First-principles data

Task: estimate the DFT (r2SCAN) result for tantalum tungsten oxide (TaWO4) [Cmmm].
Answer: formation energy per atom -2.37 eV per atom

Task: estimate the PET-OMat-S (machine-learned potential) result for Cs4P2S5 [Cm].
Answer: GH 4.17 GPa, Hill Young's modulus EH 11.34 GPa, VRH Poisson's ratio 0.361, vL (polycrystal) 2.540 km s⁻¹, polycrystalline shear wave velocity 1.185 km s⁻¹ and Debye characteristic temperature from elastic data 117.8 K

Q: What does DFT (PBEsol) give for Co4InBi intermetallic [P-6m2]?
A: The atomic volume is 14.0 Å^3/atom.

Task: estimate the PET-OMat-S+D3(BJ) (machine-learned potential) result for ZrSiC2 [P63mc] (remark: without LO-TO splitting).
Answer: highest Γ-point phonon frequency 829 cm⁻¹

Task: estimate the DFT (PBE) result for Hg2SeS [P-4m2] (-3.6% biaxial strain in the (100) plane, other dimensions held) (remark: without LO-TO splitting).
Answer: highest Γ-point phonon frequency 241 cm⁻¹

Task: estimate the LAK result for NaK3Te2O8 [P-3m1] (remark: doubtful).
Answer: hole conductivity effective mass (directional harmonic mean) 2.722 m_e

Task: estimate the DFT (r2SCAN) result for RbGaO2 [Fd-3m] (at 5 GPa).
Answer: atomic volume 17.4 Å^3/atom

As measured, YH2 (Fm-3m) has a volume of 12.02 Å³/atom (diffraction).
Q: What does DFT (r2SCAN) give for delta-YH2?
A: The atomic volume is 11.7 Å^3/atom.